Calculated properties

When PbSi4C3Ge2 in P3m1 (on the lattice of SnSi4C3Ge2) is calculated with PBE, the average DOS within approximately ±0.2 eV of the Fermi level is 0.198 states/eV per atom.
When ZnCdSeTe in P3m1, #156 is calculated with PET-MAD-S 1.6 (machine-learned potential), the bulk modulus B0 is 47 GPa.
When ZrNbSiGe in Pmm2, #25 (pressure: 6 GPa) is calculated with LDA, the length of lattice vector a is 3.696 Å, the lattice parameter b is 7.420 Å, the lattice constant c is 4.716 Å, the D_calc is 7.315 g/cm³, the mean nearest-neighbour distance is 2.614 Å and the shortest Ge nearest-neighbour distance is 2.604 Å.
When MgTiO3 in R-3 (on the lattice of CdTiO3) is calculated with PBEsol, the electron band mass is 3.42 m0.
When Ga₃NPAs in P3m1, #156 is calculated with PBEsol, the formation energy per atom is -0.19 eV/atom.
When ordered Sn₀.₇₅Si₀.₂₅ in R3m, #160 is calculated with PBE, the D_calc is 4.939 g/cm³, the mean nearest-neighbour distance is 2.695 Å, the length of lattice vector a is 4.495 Å, the lattice constant c is 22.15 Å and the average nearest-neighbor distance at the 4-coordinate Sn site is 2.783 Å.
We ran PBEsol on body-centered cubic elemental lithium and found that its mean atomic volume is 19.8 A^3/atom. Experiment gives it a volume of 21.63 Å³/atom (293 K, diffraction).
When NbSi₅C₆ in P3m1, #156 is calculated with PBE (remark: doubtful: it includes the strain energy of another functional's geometry), the formation energy per atom is -0.12 eV/atom.
We ran LDA on Na₃BiO₄ in I4̄2m, #121 (remark: without LO-TO splitting) and found that its highest-frequency Γ mode without LO–TO splitting is 610 cm-1.
When Fe₄CoPd in Pm, #6 (fixed Fe₄CoNi cell) is calculated with PBEsol, the mean nearest-neighbour distance is 2.357 Å and the average nearest-neighbor distance at the 8-coordinate Pd site is 2.480 Å.
When Si₂CGe in Cm, #8 (biaxially strained by -0.5% in the (001) plane) is calculated with LDA, the average DOS within approximately ±0.2 eV of the Fermi level is 0.387 states/eV per atom.
When Al2PAs in Pmn21 is calculated with PBEsol, the transverse elastic wave velocity in the polycrystal is 3.725 km s⁻¹ and the θD^el is 443.2 K.
We ran PBE+D4 on LaBiIn2O6 in R32 and found that its electron band mass is 0.65 m0.
We ran PW91 on lead zirconate titanate 50/50 in R3m, #160 and found that its calculated min. direct gap is 2.778 eV.
When Ni3AgMg4 in Cmmm is calculated with PBEsol, the mean atomic volume is 14.6 A^3/atom.
When Li₂HfWO₆ in C2, #5 ([001] axis strained uniaxially by -1.6%) is calculated with HSE06@PBE, the calculated Eg is 5.20 eV.
When a nanosheet of moly disulfide (biaxial strain ε∥ = +0.8%) is calculated with PBE (remark: without LO-TO splitting), the highest-frequency Γ mode without LO–TO splitting is 458 cm-1.
We ran PBE on ordered PtGe₀.₃₇₅Si₀.₆₂₅ in Cm, #8 and found that its calculated Eg is 0.00 eV.
We ran LDA on VW₂N₃ in R32, #155 (biaxially strained by +1.2% in the (0001) plane) and found that its length of lattice vector a is 4.919 Å, its lattice constant c is 16.47 Å, its D_calc is 13.30 g/cm³, its mean nearest-neighbour distance is 2.118 Å, its shortest V nearest-neighbour distance is 2.109 Å and its longest V–neighbour distance in the first coordination sphere is 2.122 Å.
We ran PBEsol on Sr2LaNbO6 in Pmm2 (-1.5% biaxial strain in the (001) plane) and found that its electron band mass is 0.55 m0.
When ordered Sc₀.₂₅Al₀.₇₅N in Pm3̄m, #221 is calculated with PBE, the electron band mass is 0.40 m0.
We ran LDA on Ta₅NbC₆ in Pmmm, #47 (biaxially strained by +1.5% in the (001) plane) and found that its calculated Eg is 0.00 eV.
When RbAgF₃ in Pm3̄m, #221 (initial space group I4/mcm) is calculated with SevenNet-0 (machine-learned potential), the ν_VRH is 0.362, the vL (polycrystal) is 3.503 km s⁻¹, the transverse elastic wave velocity in the polycrystal is 1.627 km s⁻¹ and the θD^el is 210.5 K.
When AlSb in F-43m is calculated with PET-OMat-S (machine-learned potential), the mean atomic volume is 30.2 A^3/atom. Experimentally, AlSb (F-43m) has a volume of 28.86 Å³/atom (diffraction).